Simulation summary

Q: What does PBE give for CuPt-ordered Ga2AsSb (space group R3m) (remark: doubtful)?
A: The DOS near E_F (about ±0.2 eV) is 0.027 states/eV per atom.

Q: What does PBE give for a (110)-oriented surface of NiCuAl₂ (space group No. 123) (film thickness 8.3 Å)?
A: The DOS near E_F (about ±0.2 eV) is 0.381 states/eV per atom.

Task: estimate the PBEsol result for a (112̄0)-oriented surface of NiCuAl (space group No. 156) (film thickness 6.7 Å).
Answer: DOS near E_F (about ±0.2 eV) 0.642 states/eV per atom

Q: What does r2SCAN give for gamma-titanium aluminide (space group No. 123)?
A: The DOS near E_F (about ±0.2 eV) is 0.785 states/eV per atom and the mean Fermi speed is 4.134 10⁵ m/s.

Q: What does PBE give for a (112̄0)-oriented surface of Li₂ZnSi₃ (space group No. 156) (film thickness 8.1 Å)?
A: The DOS near E_F (about ±0.2 eV) is 0.274 states/eV per atom.

Q: What does PBE give for a (110)-oriented surface of B2 nickel monoaluminide (film thickness 10.0 Å) (remark: doubtful: the k-mesh, or the interpolation on it, may be too coarse)?
A: The DOS near E_F (about ±0.2 eV) is 0.488 states/eV per atom.

Q: What does PBE give for the (101) surface of CuO (space group P42/mmc) (7.7 Å film)?
A: The DOS near E_F (about ±0.2 eV) is 0.714 states/eV per atom.

Task: estimate the PBE result for the (10-10) surface of CuTiSn (space group P63mc) (11.5 Å film).
Answer: DOS near E_F (about ±0.2 eV) 0.764 states/eV per atom

Q: What does PBEsol give for the (0001) surface of MnFe2Ni9 (space group P-3m1) (18.2 Å film)?
A: The DOS near E_F (about ±0.2 eV) is 0.809 states/eV per atom, the spin polarisation near the Fermi level is -49.63 % and the highest spin magnetic moment among all atomic sites is 3.078 Bohr magnetons.

Q: What does PBEsol give for tetratantalum hafnium pentacarbide (space group No. 12)?
A: The DOS near E_F (about ±0.2 eV) is 0.269 states/eV per atom.

Task: estimate the PBEsol result for a (010)-oriented surface of ordered W₀.₆Mo₀.₄ (space group No. 69) (film thickness 6.7 Å).
Answer: DOS near E_F (about ±0.2 eV) 0.873 states/eV per atom

Q: What does PBEsol give for a (311)-oriented surface of gold (space group No. 225) (film thickness 3.7 Å)?
A: The DOS near E_F (about ±0.2 eV) is 0.373 states/eV per atom.

Task: estimate the PBE result for beta-iron monoboride.
Answer: DOS near E_F (about ±0.2 eV) 0.783 states/eV per atom, spin polarisation near the Fermi level -72.82 % and highest spin magnetic moment among all atomic sites 1.186 Bohr magnetons
When FeB (Pnma) is measured, the ordered moment is 1.1 μB (for Fe, 4 K, magnetisation).

Q: What does PBE give for the (001) surface of Ti2Pd3 (space group Cmcm) (4.6 Å film)?
A: The DOS near E_F (about ±0.2 eV) is 0.929 states/eV per atom.

Q: What does LDA (VWN) give for L21 MnAu₂Al?
A: The DOS near E_F (about ±0.2 eV) is 0.414 states/eV per atom, the mean Fermi speed is 7.713 10⁵ m/s, the spin polarisation near the Fermi level is -25.61 % and the highest spin magnetic moment among all atomic sites is 3.709 Bohr magnetons.

Q: What does PBE give for a (0001)-oriented surface of BaPb₃ (space group No. 166) (film thickness 14.3 Å)?
A: The DOS near E_F (about ±0.2 eV) is 0.443 states/eV per atom.

Task: estimate the PBEsol result for a (001) film of tantalum carbide (thickness t ≈ 9 Å).
Answer: DOS near E_F (about ±0.2 eV) 0.315 states/eV per atom

Q: What does r2SCAN give for zirconium disilicide (space group No. 70)?
A: The DOS near E_F (about ±0.2 eV) is 0.316 states/eV per atom.

Q: What does LDA give for a (100)-oriented surface of BaCuNiAs₂ (space group No. 119) (film thickness 4.2 Å)?
A: The DOS near E_F (about ±0.2 eV) is 0.601 states/eV per atom.

Q: What does PBEsol give for a (010)-oriented surface of TaNbW₂Mo₂ (space group No. 38) (film thickness 4.5 Å)?
A: The DOS near E_F (about ±0.2 eV) is 1.180 states/eV per atom.

Q: What does optB86b-vdW give for the (010) surface of CoNiGeSi (space group Pmn21) (10.5 Å film)?
A: The DOS near E_F (about ±0.2 eV) is 0.674 states/eV per atom.

Task: estimate the PBE result for the (11-20) surface of PdNiGe (space group P3m1) (4.1 Å film).
Answer: DOS near E_F (about ±0.2 eV) 0.994 states/eV per atom

Q: What does PBEsol give for a (110)-oriented surface of manganese aluminum (space group No. 123) (film thickness 7.7 Å)?
A: The DOS near E_F (about ±0.2 eV) is 0.743 states/eV per atom, the spin polarisation near the Fermi level is 5.08 % and the highest spin magnetic moment among all atomic sites is 2.627 Bohr magnetons.

Q: What does PBEsol give for the (100) surface of PtNiGeSi (space group Pmn21) (3.5 Å film)?
A: The DOS near E_F (about ±0.2 eV) is 0.601 states/eV per atom.